Calculated properties

According to LDA, V_Cl^× (site 2 of 3) in Li6Cl5Br in P2/m (24 atoms per supercell, pure elements as reference) has a formation energy of 5.00 eV.
At the MACE-MPA-0 (machine-learned potential) level, Nb3Mo4 in C2/m shows a compression modulus of 263 GPa.
According to PET-OMat-S+D3(BJ) (machine-learned potential), Al_In^× in ordered Al0.75In0.25N in P-43m (32 atoms per supercell, pure elements as reference) has a formation energy of -3.26 eV.
According to PET-OMAD-S (machine-learned potential), the (001) facet of NbTiN2 in I41/amd (d_slab = 4.3 Å) has a γ_surf of 1.12 J/m².
At the PBEsol level, MnP-type NiGe shows an E_form of -0.36 eV per atom.
At the HSE06@PBE level, the (010) facet of ordered Al0.25Ga0.75N in Cm (d_slab = 4.8 Å) shows a calculated minimum vertical band gap of 2.541 eV. As measured, Al0.25Ga0.75N (alloy, P63mc) has a band gap of 3.95 eV (film, 106 nm, 300 K, spectroscopic ellipsometry).
At the PBEsol level, WMoGeSi3 in Pm shows an electronic density of states near the Fermi level (within about 0.4 eV) of 0.155 states/eV per atom.
According to MACE-MPA-0 (machine-learned potential), SnCuNi2 in Ama2 has a lowest optical-branch frequency at the BZ center (negative for an imaginary mode) of 81.61 cm-1.
At the SCAN level, a neutral Ge-on-Si antisite (site 1 of 2) in Si3GeO8 in Cmmm (24-atom cell, from the pure elements) (remark: doubtful: it includes the strain energy of another functional's geometry) shows a formation energy of 3.29 eV.
At the HSE06@PBE level, GaAl3In4N8 in Pm shows a calculated energy band gap of 1.75 eV.
According to LDA, GeBi2Te4 in R3m (remark: without LO-TO splitting) has a top zone-centre optical mode of 172 cm-1. In experiments on GeBi2Te4 (R-3m), the highest zone-centre phonon is 159.8 cm⁻¹ (single crystal, 4 K, Raman scattering).
At the rev-vdW-DF2 level, a freestanding sheet of SnTiS4 in P2/m (1-layer-thick film) shows an electronic density of states near the Fermi level (within about 0.2 eV) of 0.168 states/eV per atom.